GGA-PBEsol run on Pb₄S₂SeTe in P3m1 finished: theoretical density = 6.399 g cm⁻³, average nearest-neighbour interatomic distance = 2.852 Å, a = 5.095 Å, lattice constant c = 12.69 Å, average nearest-neighbor distance at the 4-coordinate Pb site = 2.943 Å
GGA-PBEsol run on TaN in P6₃/mmc finished: theoretical density = 15.47 g cm⁻³, average nearest-neighbour interatomic distance = 2.198 Å, a = 2.945 Å, lattice constant c = 5.573 Å, average nearest-neighbor distance at the 6-coordinate Ta site = 2.198 Å [measured: a = 3.048, c = 4.918 Å (diffraction); TaN (hexagonal, P-62m): density = 14.1 g/cm³ (directly measured, not X-ray density)]
GGA-PBEsol run on Mg₄Ta₂S₉ in P3̄c1 finished: theoretical density = 4.209 g cm⁻³, average nearest-neighbour interatomic distance = 2.429 Å, a = 6.290 Å, lattice constant c = 17.22 Å, average nearest-neighbor distance at the 4-coordinate S site = 2.531 Å
GGA-PBE run on osbornite (TiN) finished: theoretical density = 5.357 g cm⁻³, average nearest-neighbour interatomic distance = 2.125 Å, a = 4.249 Å, average nearest-neighbor distance at the 6-coordinate Ti site = 2.125 Å [measured: density = 5.29 g/cm³, a = 4.24 Å (fcc, bulk)]